Ca3SrS4 (P4/mmm, #123), +1.5% axial strain along [110] at fixed cross-section / BEEF-vdW (remark: without LO-TO splitting) / highest zone-center phonon frequency 282 cm-1
AuCuAl2Se4 (I-4), +2.25% shear strain between [100] and [001] / HSE06 (remark: without LO-TO splitting) / highest zone-center phonon frequency 369 cm-1
In2Ru (Fddd, #70) / r2SCAN (remark: without LO-TO splitting) / highest zone-center phonon frequency 225 cm-1
rock-salt TiC (Fm-3m, #225), uniaxial strain ∥ [001]: -0.75% / HSE03 (remark: without LO-TO splitting) / highest zone-center phonon frequency 552 cm-1
4H-ZnS (P63mc) / PBEsol (remark: without LO-TO splitting) / highest zone-center phonon frequency 338 cm-1; vs experiment: ZnS (F-43m): highest zone-centre phonon 277 cm⁻¹ (Raman scattering at room temperature)
AlCu2Y3 (P4/mmm, #123) / PBEsol (remark: without LO-TO splitting) / highest zone-center phonon frequency 244 cm-1
GaCuLaSr (F-43m, #216) / HSE06 (remark: without LO-TO splitting) / highest zone-center phonon frequency 135 cm-1
Cs3SeO4H (P-43m, #215) / PBEsol (remark: without LO-TO splitting) / highest zone-center phonon frequency 814 cm-1
Ru5Ag2 (I4/mmm, #139) / r2SCAN (remark: without LO-TO splitting) / highest zone-center phonon frequency 224 cm-1
B19 TiNi (Pmma) / PBEsol (remark: without LO-TO splitting) / highest zone-center phonon frequency 266 cm-1
PbAgBi (P63mc), on the lattice of CdAgBi / HSE06 (remark: without LO-TO splitting) / highest zone-center phonon frequency 140 cm-1
BiTlAg2Cl6 (R3, #146), (0001) in-plane biaxial strain of +3%, no out-of-plane cell relaxation / r2SCAN (remark: without LO-TO splitting) / highest zone-center phonon frequency 248 cm-1